formula; space group; case; theory; result; expt.
Y₄Al₂O₉; P2₁/c; neutral oxygen vacancy (VO) (site 4 of 9), 60-atom simulation cell; r²SCAN+D3(BJ); "calculated width of the largest electronic gap close to E_F 2.652 eV; calculated energy gap between occupied and unoccupied states 2.652 eV"; -
Te4O9; R-3; -; PBEsol+SOC; "calculated width of the largest electronic gap close to E_F 2.349 eV; calculated energy gap between occupied and unoccupied states 2.349 eV"; -
ordered Mg₁.₅Zn₀.₅SiO₄; P3̄m1; gallium incorporated on the silicon sublattice (GaSi), 1-in-6 replacement; HSE06 hybrid DFT; "calculated width of the largest electronic gap close to E_F 5.330 eV; calculated energy gap between occupied and unoccupied states 0.325 eV; M_tot per cell 1 μ_B; maximum site-projected spin moment 0.199 μ_B"; -
rhombohedral double perovskite Ba₂BiTaO₆; -; actinium incorporated on the barium sublattice (AcBa), 1-in-8 replacement; r2SCAN meta-GGA; "calculated width of the largest electronic gap close to E_F 3.051 eV; calculated energy gap between occupied and unoccupied states 0.000 eV"; Ba2BiTaO6 (R-3): band gap = 3.2 eV (film, 40 nm, optical absorption)
ScSb₃Se₄Te₂; P1; neutral tellurium vacancy (VTe) (site 1 of 2), 30-atom simulation cell; DD-r²SCANH; "calculated width of the largest electronic gap close to E_F 0.856 eV; calculated energy gap between occupied and unoccupied states 0.856 eV"; -
Pb₄CdSe₂Te₃; Cm; neutral cadmium-on-lead antisite defect (CdPb) (site 4 of 4), 30-atom simulation cell; HSE06 hybrid DFT; "calculated width of the largest electronic gap close to E_F 1.117 eV; calculated energy gap between occupied and unoccupied states 1.117 eV"; -
HgO; P3₂21; titanium incorporated on the mercury sublattice (TiHg), 1-in-12 replacement; DD-r²SCANH; "calculated width of the largest electronic gap close to E_F 2.277 eV; calculated energy gap between occupied and unoccupied states 2.277 eV"; undoped HgO (montroydite, Pnma): band gap = 1.9 eV
KInGe2O6; C2/c; -; MS0; "calculated width of the largest electronic gap close to E_F 3.095 eV; calculated energy gap between occupied and unoccupied states 3.095 eV"; -